Calculated properties

compound & symmetry & case & method & remark & result & expt. \\
\hline
Co$_{4}$Ir$_{3}$ & R3m & +2% uniaxial strain along [1-100] & LDA & - & magnetic moment 0.88 μB per atom & - \\
ScGaIn$_{2}$N$_{4}$ & Amm2 & - & HSE & - & calculated smallest direct gap 1.807 eV & - \\
HgEu$_{2}$SeTe$_{2}$ & I4/mmm & - & GGA-PBEsol & - & formation energy -1.16 eV per atom & - \\
Sn$_{3}$Pb$_{4}$Te$_{7}$ & R3m & - & GGA-PBEsol & - & volume 32.4 Å³ per atom & - \\
Sn$_{4}$GeSi$_{7}$ & P3m1 & - & HSE & doubtful: the gap is so narrow that the bands may be crossed or inverted & calculated smallest direct gap 0.364 eV & - \\
Cu$_{4}$Ti$_{3}$Mg & R$\bar{3}$m & - & GGA-PBEsol & - & density of states within about 0.2 eV of the Fermi level 0.918 states/eV per atom; spin polarisation near the Fermi level 5.75 %; shear modulus (Hill average) 43.62 GPa; Young's modulus (Hill average) 117.4 GPa; elastic constant C11 207.4 GPa; elastic constant C12 96.40 GPa & - \\
GaZnHf$_{4}$N$_{2}$ & P$\bar{6}$m2 & - & r²SCAN & - & lattice constant a 3.207 Å; lattice constant c 13.78 Å; density 11.86 g/cm³; mean distance to the nearest neighbour 2.390 Å; shortest distance from N to its first shell of neighbours 2.223 Å; longest distance from N to its first shell of neighbours 2.240 Å & - \\
C$_{6}$H$_{3}$Cl$_{3}$ & C2/c & at 1 GPa & rVV10 & doubtful & electron effective mass 2.76 electron masses & - \\
CrB$_{2}$ & R$\bar{3}$m & -1.2% biaxial strain in the (10-10) plane & r²SCAN & - & volume 7.6 Å³ per atom & unstrained CrB2 (P6/mmm): volume = 7.82 Å³/atom (diffraction) \\
Sn$_{3}$Mg & Pm$\bar{3}$m & - & r²SCAN & - & density of states within about 0.2 eV of the Fermi level 0.410 states/eV per atom & - \\
Ru4Pt & Immm & - & PET-OMat-S (machine-learned potential) & - & shear modulus (Hill average) 164.0 GPa; Young's modulus (Hill average) 411.4 GPa; Poisson's ratio (Hill average) 0.254; longitudinal speed of sound in a polycrystal 5.950 km/s; transverse speed of sound in a polycrystal 3.415 km/s; elastic Debye temperature 466.8 K & - \\
Cs2FeBrF6 & I4/mmm & no spin & r²SCAN & - & lattice constant a 6.924 Å; lattice constant c 7.911 Å; density 4.514 g/cm³; mean distance to the nearest neighbour 2.150 Å & - \\
YCu2Si2 & I4/mmm & at 16 GPa & GGA-PBEsol & - & calculated band gap 0.00 eV & - \\
Hg2RbScTe4 & I222 & +1.5% shear strain between [010] and [100] & HLE16 & - & hole mass (harmonic mean over directions) 2.470 m_e & - \\
Cu$_{2}$GeS$_{3}$ & Imm2 & +4.5% biaxial strain in the (100) plane & PET-OMAD-S (machine-learned potential) & - & volume 18.8 Å³ per atom & - \\
ZnEuSbF & P4/nmm & +2.25% shear strain between [001] and [100] & GGA-PBEsol & - & magnetic moment 1.73 μB per atom & - \\
Co$_{3}$Ru$_{3}$NbTa & P$\bar{4}$m2 & - & GGA-PBEsol & - & density of states within about 0.2 eV of the Fermi level 1.104 states/eV per atom & - \\
Al$_{2}$CdO$_{4}$ & Imma & +1.5% biaxial strain in the (001) plane & r2SCAN+SOC & - & calculated band gap 2.70 eV & - \\
PdAu2In6 & C2/m & C2/m order & GGA-PBEsol & - & density of states within about 0.4 eV of the Fermi level 0.343 states/eV per atom; energy relative to the Immm order -0.354 meV/atom & - \\
In$_{2}$Ni$_{3}$Te$_{2}$ & C2/m & - & GGA-PBEsol & - & volume 18.9 Å³ per atom & - \\
Nb$_{5}$Te$_{4}$ & I4/m & +1% biaxial strain in the (001) plane & r2SCAN+rVV10 & - & density of states within about 0.2 eV of the Fermi level 0.550 states/eV per atom & - \\
Co$_{4}$NbGe$_{5}$ & P4/mmm & - & GGA-PBEsol & - & volume 12.8 Å³ per atom & - \\
GaInK$_{2}$Sb$_{2}$ & Cm & - & HSE & - & elastic Debye temperature 160.0 K & - \\
Li4Sr4Bi3Sb & I4mm & -0.75% uniaxial strain along [100] & BLYP+D3(BJ) & - & calculated smallest direct gap 0.909 eV & - \\
Pt$_{6}$TaMg & P4/mmm & - & GGA-PBEsol & without LO-TO splitting & highest zone-center phonon 285 cm⁻¹ & - \\
Ni$_{3}$Sb$_{2}$ & Ibam & +2% biaxial strain in the (001) plane & PBEsol+DMFT & - & largest lasting moment of a d shell in the paramagnet 0.044 μB; largest instantaneous moment of a d shell 0.979 μB; mass enhancement of the quasiparticles 1.295 & - \\
Al$_{2}$NiSc & Cmcm & +1.2% uniaxial strain along [100] & LDA & - & density of states within about 0.2 eV of the Fermi level 0.463 states/eV per atom & - \\
WHfS$_{2}$Se$_{2}$ & P$\bar{3}$m1 & - & LDA & - & density of states within about 0.2 eV of the Fermi level 0.258 states/eV per atom & - \\
GaFe$_{6}$Ta & P4/mmm & - & TM & - & density of states within about 0.2 eV of the Fermi level 0.525 states/eV per atom; spin polarisation near the Fermi level -41.67 %; largest spin moment on one atom 2.156 μB & - \\
TaWSe$_{4}$ & Cmm2 & - & HSE & doubtful: it includes the strain energy of another functional's geometry & formation energy -0.76 eV per atom & - \\
C3H12GaN & R3m & - & HSE06+D3(BJ) & - & calculated smallest direct gap 6.984 eV & - \\
C8H6N2O2Se4 & P-1 & +1.6% biaxial strain in the (100) plane & r2SCAN+D3(BJ) & - & strain normal to the (100) plane -1.719 % & - \\